1. Sc3YIn4N8 (P3m1): PET-OMat-S (machine-learned potential) average volume per atom 15.7 A^3/atom
2. Cu6PtRh (P-6m2): PET-OMat-S (machine-learned potential) average volume per atom 12.7 A^3/atom
3. Sr2HfPbO6 (I4/m): DFT (LDA) average volume per atom 13.6 A^3/atom
4. TaWN2 (Pmm2), +0.5% biaxial strain in the (010) plane: MACE-MPA-0 (machine-learned potential) average volume per atom 10.4 A^3/atom
5. ordered Sc0.75In0.25N (Cmmm): SevenNet-l3i5 (machine-learned potential) average volume per atom 12.0 A^3/atom
6. Sc3Ga5BAl3N12 (P31m), (10-10) plane strained biaxially by -3%: DFT-PBEsol average volume per atom 10.9 A^3/atom
7. ordered Al0.75In0.25N (P-43m), P-42m configuration: SevenNet-l3i5+D3(BJ) (machine-learned potential) average volume per atom 11.5 A^3/atom
8. LiHS (Pmc2_1): SevenNet-0 (machine-learned potential) average volume per atom 16.1 A^3/atom; vs expt.: volume = 15.81 Å³/atom (diffraction)
9. PbZrO3 (Pm-3m), at 5 GPa: DFT-r2SCAN average volume per atom 13.9 A^3/atom; vs expt.: PbZrO3 (Pbam) at ambient pressure: volume = 14.27 Å³/atom (100 K, diffraction)
10. NiAl (R-3m), (0001) plane strained biaxially by +1.5%: PET-MAD-S 1.6 (machine-learned potential) average volume per atom 12.5 A^3/atom; vs expt.: unstrained NiAl (Pm-3m): volume = 11.96 Å³/atom (diffraction)
11. AgYLiP2 (Pmmm): PET-OMAD-S (machine-learned potential) average volume per atom 16.7 A^3/atom
12. ZnCdMg2O4 (P3m1), (11-20) plane strained biaxially by -1%: PET-OMat-S (machine-learned potential) average volume per atom 13.3 A^3/atom